Calculated properties

* SiC (P6₃mc), (0001) in-plane biaxial strain of -0.5%: DFT (PBEsol) average volume per atom 10 Å³ per atom; vs experimental value: unstrained SiC (R3m): volume = 10.35 Å³/atom (diffraction)
* half-Heusler ScNiSb: DFT-LDA average volume per atom 18 Å³ per atom